Calculated properties

| Compound | Space group | Method | Remark | Result | experiment |
|---|---|---|---|---|---|
| Ca2P2O7 | C2/m | r²SCAN | - | volume 13 Å³ per atom | Ca2P2O7 (P41): volume = 12.27 Å³/atom (diffraction) |
| L12 TaRh3 | Pm-3m | BEEF-vdW | without LO-TO splitting | highest zone-center phonon frequency 220 cm⁻¹ | - |